| formula | symmetry | case | theory | result | lab value |
|---|---|---|---|---|---|
| InAl2GaAs2Sb2 | Cm | - | PBEsol | theoretical minimum vertical band gap 0.351 eV | - |
| La4SnPbO10 | P2/m | - | r2SCAN | theoretical minimum vertical band gap 1.744 eV | - |
| C10H16N2Se2 | P-1 | at p = 1 GPa | r2SCAN+D3(BJ) | theoretical minimum vertical band gap 2.889 eV | - |
| chalcopyrite AgAlSe2 | I-42d | - | GW (G₀W₀@HSE06) | theoretical minimum vertical band gap 2.612 eV | band gap = 2.7 eV (powder, diffuse reflectance) |
| ordered ZrS0.2Se1.8 | P3m1 | at p = 4.5 GPa | HISS | theoretical minimum vertical band gap 1.646 eV | - |
| InGaZnO4 | R3m | -3% (11-20) biaxial strain | HSE06 | theoretical minimum vertical band gap 3.057 eV | unstrained InGaZnO4 (R-3m): band gap = 3.27 eV (powder, optical gap) |
| Sc2GeTe | I-42d | - | r2SCANh | theoretical minimum vertical band gap 1.156 eV | - |
| C6H6N2O2Te | P-1 | +1% biaxial strain in the (001) plane | DD-r2SCANH | theoretical minimum vertical band gap 4.287 eV | - |
| C4MnNS5 | C2/c | at p = 4 GPa | HSE12s | theoretical minimum vertical band gap 1.592 eV | - |
| BaSrPb4O6 | Amm2 | on the lattice of BaSrSn4O6 | HSE06 | theoretical minimum vertical band gap 2.019 eV; directionally averaged hole effective mass (harmonic mean) 0.460 m_e | - |
| LiLaTe2 | R-3m | - | HSE06 | theoretical minimum vertical band gap 2.635 eV; directionally averaged hole effective mass (harmonic mean) 0.556 m_e | - |
| In2Ga2S3Te | Pm | - | revPBE0 | theoretical minimum vertical band gap 2.529 eV | - |